| Formula | Symmetry | System | Method | Remark | Volume [Å³/atom] | experiment |
|---|---|---|---|---|---|---|
| PbTe | P6$_3$/mmc, hexagonal | ε_[11$\bar{2}$0] = +0.8%, uniaxial | LDA | - | 33.2 | unstrained PbTe (Fm-3m): volume = 33.61 Å³/atom (298 K, diffraction) |
| Sr$_4$MgAsP$_7$ | Cm, monoclinic | - | PET-OMAD-S (machine-learned potential) | - | 24.2 | - |
| Be$_3$MgS$_3$Se | P3m1, trigonal | - | SevenNet-0+D3(BJ) (machine-learned potential) | - | 16.5 | - |
| La3In2Ga | P-3m1 | - | r2SCAN | - | 29.6 | - |
| LaCoNiAs$_2$ | I$\bar{4}$m2, tetragonal | - | PBEsol | - | 16.7 | - |
| In$_4$NAs$_3$ | Amm2, orthorhombic | - | r2SCAN | - | 24.8 | - |
| GdAgGa$_2$Al | I$\bar{4}$m2, tetragonal | - | PET-OMat-S (machine-learned potential) | - | 19.6 | - |
| Fe$_3$Se$_4$ | Fd$\bar{3}$m, cubic | under an applied pressure of 5 GPa | LDA | doubtful | 15.7 | Fe3Se4 (C2/m) at ambient pressure: volume = 17.70 Å³/atom (diffraction) |
| BaZn$_2$As$_2$ | P4/mmm, tetragonal | - | r2SCAN | - | 22.5 | BaZn2As2 (Pnma): volume = 23.19 Å³/atom (diffraction) |
| BaSrIrNiO$_6$ | F$\bar{4}$3m, cubic | - | MACE-MPA-0 (machine-learned potential) | - | 13.2 | - |
| Mg$_2$Al$_2$Te$_4$Se | P$\bar{3}$m1, trigonal | - | vdW-DF2 | - | 31.4 | - |
| Ta$_2$NbMo$_3$C$_3$ | P3m1, trigonal | - | r²SCAN+D3(BJ)-ATM | - | 13.1 | - |
| Ti2NbAl9 | Fmmm | - | PET-MAD-S 1.6 (machine-learned potential) | - | 15.7 | - |
| CsBiSe$_2$ | R3m, rhombohedral | - | PET-OMAD-S (machine-learned potential) | - | 33.1 | - |
| Si$_5$C$_3$Ge$_2$ | I$\bar{4}$m2, tetragonal | -0.8% equibiaxial strain in (001) | HISS | - | 13.6 | - |
| SrSb$_2$SnO$_6$ | R3, rhombohedral | ε_[0001] = +3%, uniaxial | PBEsol | - | 17.4 | - |